Calculated properties

orthorhombic HfTi₂AlC₄ (Pmmm) by DFT-HSE06 -> electronic density of states near the Fermi level (within about 0.2 eV) 0.292 states/eV per atom
hexagonal HfCuSn (P6₃mc), uniaxially strained by +2% along [11̄00], zero transverse strain by DFT-HSE06 -> electronic density of states near the Fermi level (within about 0.2 eV) 0.228 states/eV per atom, energy relative to the unstrained structure 4.591 meV per atom, axial stress under uniaxial loading (tensile positive) 3.905 GPa
Ti3Ir2CuGaAl2 (Amm2) by DFT-HSE06 -> V/N 14.7 Å³ per atom
P (P2/m) by r2SCAN+D3(BJ) (remark: doubtful: the gap is so narrow that the bands may be crossed or inverted) -> computed minimum direct band gap 0.346 eV [measured: P (orthorhombic layered black phosphorus, Cmce): band gap = 0.3 eV (electrical measurements)]
tetragonal AgCu₈ (I4/mmm) by DFT-r2SCAN -> frequency of the lowest Γ-point optical mode (negative values denote imaginary frequencies) 118.8 1/cm
tetragonal Sr₂Fe₂OSe₂F₂ (I4/mmm), pressure: 8 GPa by DFT-r2SCAN -> ΔV/V -8.960 %
trigonal CsLiZn₂P₂ (P3̄m1) by DFT-PBEsol -> V/N 20.4 Å³ per atom
rhombohedral NaLuPoTe (R3̄m) by DSH -> computed energy gap 1.87 eV
zinc-blende gallium(III) nitride by DFT-PBEsol -> bulk modulus 188 GPa [measured: GaN (hexagonal, P63mc): bulk modulus = 194 GPa (Voigt average of measured single-crystal stiffnesses)]
hexagonal SrHOI (P6₃mc) by r2SCAN+D4 -> computed energy gap 4.19 eV
trigonal LaIrPoO₆ (P312) by PET-MAD-S 1.6 (machine-learned potential) -> frequency of the lowest Γ-point optical mode (negative values denote imaginary frequencies) -99.82 1/cm
LiFeBr4 (I-4) by AM05 -> maximum local spin moment 3.659 μ_B
trigonal TiMoGeC₃ (P3m1) by DFT-PBEsol -> frequency of the lowest Γ-point optical mode (negative values denote imaginary frequencies) 60.69 1/cm
monoclinic Li₂SnGeSe₃S (Cm) by SevenNet-l3i5 (machine-learned potential) -> arithmetic mean of the Voigt and Reuss shear moduli 10.46 GPa, Young's modulus (Voigt–Reuss–Hill average) 26.83 GPa, highest Gamma-point phonon wavenumber of the calculated cell 330.8 1/cm, VRH Poisson's ratio 0.282, polycrystalline longitudinal elastic wave velocity vl 2.962 km/s, transverse sound velocity vt of the polycrystalline aggregate 1.632 km/s
tetragonal SrAg₂Se₂ (I4/mmm) by DFT-HSE06 -> computed energy gap 1.22 eV
rhombohedral Cu₃Si₂ (R3̄m) by vdW-DF2 -> electronic density of states near the Fermi level (within about 0.2 eV) 0.313 states/eV per atom
rhombohedral Pb₅Mg₂S₅Se₂ (R3m) by DFT-PBEsol -> arithmetic mean of the Voigt and Reuss shear moduli 32.25 GPa, Young's modulus (Voigt–Reuss–Hill average) 82.30 GPa, c11 96.70 GPa, c12 37.78 GPa, c13 46.37 GPa
monoclinic AlInF₄ (C2/c) by DFT-HSE06 (remark: doubtful) -> V/N 13.9 Å³ per atom
BaRh2Mg3 (P6/mmm) by SevenNet-0 (machine-learned potential) (remark: doubtful: it relaxed to a cell whose proportions differ from the given one's by over 8%) -> formation energy -0.34 eV atom⁻¹
BaRa3F8 (Pm-3m) by PET-MAD-S 1.6+D3(BJ) (machine-learned potential) -> transverse sound velocity vt of the polycrystalline aggregate 1.926 km/s, Debye temperature from elastic constants 230.3 K
tetragonal BaPdSiGe₂ (I4mm), (100)-plane biaxial strain: +1% by DFT-PBEsol -> electronic density of states near the Fermi level (within about 0.2 eV) 0.380 states/eV per atom, energy relative to the unstrained structure 1.783 meV per atom, half-trace of the in-plane stress tensor (compression negative) 1.324 GPa
CaF2-type nickel disilicide, (111)-plane biaxial strain: +2.4% by r2SCAN+rVV10 -> basal-plane ρλ 12.41 10⁻¹⁶ Ω m², ρλ figure of merit for c-axis transport 15.71 10⁻¹⁶ Ω m², energy relative to the unstrained structure 14.50 meV per atom, half-trace of the in-plane stress tensor (compression negative) 6.909 GPa
trigonal MnTaGaC (P3̄m1) by MACE-MPA-0 (machine-learned potential) -> arithmetic mean of the Voigt and Reuss shear moduli 97.01 GPa, Young's modulus (Voigt–Reuss–Hill average) 244.4 GPa, c11 319.6 GPa, c12 120.2 GPa, c13 108.6 GPa, c33 231.4 GPa
cubic LiNbIrTl (F4̄3m) by DFT-HSE06 -> computed energy gap 1.35 eV